Computed values

1. zinc-blende Sn0.5Ge0.5: AM05 (remark: doubtful) density of states within about 0.2 eV of the Fermi level 0.058 states/eV per atom
2. Y2GaVO7 (space group Cm), [010] axis strained by -2.25%, remaining dimensions unchanged: GGA-PBEsol (remark: doubtful) mean electron mass 3.59 m_e
3. HfTiO4 (space group P-4m2), on the lattice of HfSnO4: BLYP hole mass (harmonic mean over directions) 1.554 m_e
4. Ruddlesden-Popper Sr2ZrO4 (space group I4/mmm), -1.5% equibiaxial strain in (001): rigid-ion Morse (force field) volume 15.5 Å³/atom
5. LaFeGe (space group P-62m), with the lattice vectors of ScFeGe: GGA-PBEsol density of states within about 0.2 eV of the Fermi level 1.226 states/eV per atom, spin polarisation near the Fermi level -52.17 %, largest spin moment on one atom 1.142 μB
6. Bi3SbTe6 (space group R-3m): GFN1-xTB (tight binding) lowest optical phonon at the zone centre (negative if imaginary) 22.41 cm⁻¹
7. galena (PbS), under an applied pressure of 2 GPa: SevenNet-0 (machine-learned potential) volume 26.1 Å³/atom; vs measured: PbS (Fm-3m) at ambient pressure: volume 25.86 Å³/atom (120 K, diffraction)
8. ordered Mg0.2Zn0.8S (space group R3m), +3% equibiaxial strain in (0001): r²SCAN volume 21.0 Å³/atom
9. In2S3 (space group R-3c), +0.8% equibiaxial strain in (0001): MACE-MPA-0 (machine-learned potential) (remark: without LO-TO splitting) top optical phonon 305 cm-1; vs measured: unstrained In2S3 (tetragonal defect spinel, I41/amd): highest zone-centre phonon 367 cm⁻¹ (Raman scattering)
10. TiPBr (space group P-6m2), -0.75% equibiaxial strain in (0001): rVV10 volume 23.2 Å³/atom
11. zircon-type ScPO4 (space group I41/amd), +1.5% uniaxial strain along [110]: PET-MAD-S 1.6 (machine-learned potential) volume 10.6 Å³/atom; vs measured: unstrained ScPO4 (I41/amd): volume 10.43 Å³/atom (diffraction)
12. m-Li2ZrO3, +1.5% equibiaxial strain in (001): HSE06@PBE computed smallest direct gap 5.841 eV; vs measured: unstrained Li2ZrO3 (C2/c): smallest direct gap 5.5 eV (powder, UV-vis diffuse reflectance)